{"formula": "Zr3Fe2Cu2P4", "sg": "P-3m1", "case": "Ta substituting for Zr (next to 6 Cu and 6 P), 1 in 9", "xc": "SOGGA11", "density of states within about 0.4 eV of the Fermi level [states/eV per atom]": 0.585}
{"formula": "In7NP6", "sg": "Cm, #8", "xc": "BLYP", "calculated gap between filled and empty levels [eV]": 0.000}
{"formula": "SrPdZn", "sg": "Pnma, #62", "xc": "r2SCAN meta-GGA", "lattice constant a [Å]": 7.523, "lattice constant b [Å]": 4.520, "lattice constant c [Å]": 7.845, "density [g/cm³]": 6.459, "mean distance to the nearest neighbour [Å]": 2.809, "mean distance from Pd to its 4 nearest neighbours [Å]": 2.699}
{"formula": "IrCu", "sg": "P4/nmm, #129", "case": "(101) surface, 10.1 Å film", "xc": "DFT (PBEsol)", "work function [eV]": 5.12}
{"formula": "Ag5Al6", "sg": "C2/m, #12", "xc": "DFT (PBEsol)", "volume [Å³/atom]": 16.2}
{"formula": "BaPdNiGa", "sg": "R3m", "xc": "DFT-LDA", "remark": "doubtful: it includes the strain energy of another functional's geometry", "energy of formation [eV/atom]": -0.46}
{"formula": "Ti2NbPd8", "sg": "C2/m, #12", "case": "(001) surface, 18.0 Å film", "xc": "optB88-vdW", "work function [eV]": 4.06}
{"formula": "Nb2VS6", "sg": "Cm, #8", "xc": "DFT-LDA", "remark": "doubtful: it includes the strain energy of another functional's geometry", "energy of formation [eV/atom]": -1.15}
{"formula": "La2AuCu4Sn3", "sg": "C222", "case": "Fe substituting for Cu (site 1 of 3), 1 in 12", "xc": "PET-OMat-S (machine-learned potential)", "substitution energy [eV]": 0.78}
{"formula": "Cu", "sg": "Fm-3m", "case": "Cr substituting for Cu, 1 in 27", "xc": "r2SCAN meta-GGA", "lattice constant a [Å]": 3.591, "mean distance from the doped site to its 12 nearest neighbours [Å]": 2.561, "change in volume per atom [%]": 1.344}
{"formula": "Mg3Ag2Ga9", "sg": "Immm, #71", "xc": "DFT (PBEsol)", "density of states within about 0.4 eV of the Fermi level [states/eV per atom]": 0.291}
{"formula": "HfZr2", "sg": "P-62m, #189", "case": "tantalum substitutional on zirconium (TaZr) (next to 6 Hf and 6 Zr), 3.12% Ta", "xc": "DFT (PBEsol)", "density of states within about 0.4 eV of the Fermi level [states/eV per atom]": 1.131}
{"formula": "YNiP2", "sg": "I-4m2, #119", "case": "arsenic substitutional on phosphorus (AsP), 1 in 18", "xc": "r2SCAN+SOC", "density of states within about 0.4 eV of the Fermi level [states/eV per atom]": 0.322}
{"formula": "Mn2AlSi", "sg": "P4/mmm, #123", "case": "(110) surface, 6.1 Å film", "xc": "HISS", "net moment [μB/atom]": 1.79}
{"formula": "Ir", "sg": "R-3m, #166", "case": "(0001) surface, 13.3 Å film", "xc": "vdW-DF-C09", "work function [eV]": 5.56, "experiment": "Ir (fcc, Fm-3m): work function 5.27 eV"}
{"formula": "BaCrS3", "sg": "P63/mmc, #194", "case": "(10-10) surface, 17.1 Å film", "xc": "r2SCAN meta-GGA", "remark": "doubtful: it includes the strain energy of another functional's geometry", "surface energy [J/m2]": 0.29}
{"formula": "Zr5NbB5", "sg": "C2/m, #12", "xc": "MACE-MPA-0 (machine-learned potential)", "bulk modulus [GPa]": 150}
{"formula": "Fe7Si", "sg": "I4/mmm, #139", "xc": "HISS", "net moment [μB/atom]": 2.39}
{"formula": "ZrRhCuSi2", "sg": "I-4m2, #119", "case": "(100) surface, 7.5 Å film", "xc": "SG4", "work function [eV]": 4.35}
{"formula": "Li3As", "sg": "P63/mmc, #194", "xc": "r2SCAN meta-GGA", "volume [Å³/atom]": 16.1, "experiment": "volume 16.27 Å³/atom (diffraction)"}
{"formula": "pyrite-type PbO2", "sg": "Pa-3", "case": "In substituting for Pb, 1 in 8", "xc": "HISS", "calculated widest gap near the Fermi level [eV]": 0.945, "calculated gap between filled and empty levels [eV]": 0.000, "net spin moment of the cell [μB]": 1, "largest spin moment on one atom [μB]": 0.116, "experiment": "undoped PbO2 (β, P42/mnm): optical gap 1.7 eV"}
{"formula": "CsMgI3", "sg": "P63/mmc", "case": "(10-10) surface, 14.1 Å film", "xc": "DFT-LDA", "ionization energy [eV]": 5.49}
{"formula": "HfZr2NbN4", "sg": "R-3m, #166", "case": "(11-20) surface, 8.0 Å film", "xc": "DFT (PBEsol)", "surface energy [J/m2]": 2.87}
{"formula": "MgPb2SSe2", "sg": "P3m1, #156", "case": "(11-20) surface, 8.2 Å film", "xc": "sX-LDA", "ionization energy [eV]": 5.40}
{"formula": "Pd2Ni12Ge7", "sg": "P-6, #174", "case": "neutral missing germanium atom (VGe) (site 3 of 3), 42-atom cell", "xc": "r2SCAN+rVV10", "density of states within about 0.4 eV of the Fermi level [states/eV per atom]": 0.555}
{"formula": "LaYGeSe", "sg": "R3m", "case": "Sb substituting for Ge, 1 in 7", "xc": "HSE06 hybrid DFT", "remark": "doubtful: it includes the strain energy of another functional's geometry", "substitution energy [eV]": -1.02}
{"formula": "InGa4Te7", "sg": "Pmn21, #31", "case": "cadmium substitutional on gallium (CdGa) (site 2 of 2), 1 in 8", "xc": "HSE06 hybrid DFT", "calculated widest gap near the Fermi level [eV]": 0.492, "calculated gap between filled and empty levels [eV]": 0.442, "net spin moment of the cell [μB]": 1, "largest spin moment on one atom [μB]": 0.242}
{"formula": "SrRhGa", "sg": "P4/nmm, #129", "case": "(100) surface, 17.4 Å film", "xc": "DFT (PBEsol)", "surface energy [J/m2]": 1.05}
{"formula": "Ga4N3P", "sg": "I-42m", "xc": "DFT (PBEsol)", "calculated widest gap near the Fermi level [eV]": 0.699, "calculated gap between filled and empty levels [eV]": 0.699}
{"formula": "NaZn2AlSeS3", "sg": "Cm, #8", "xc": "DFT-LDA", "remark": "doubtful", "hole mass (harmonic mean over directions) [m_e]": 0.491}
{"formula": "CaNi2Cu4", "sg": "I4/mmm, #139", "case": "(101) surface, 7.6 Å film", "xc": "r2SCAN+rVV10", "surface energy [J/m2]": 1.98}
{"formula": "HfAu5", "sg": "C2/m", "xc": "DFT-LDA", "density of states within about 0.2 eV of the Fermi level [states/eV per atom]": 0.431}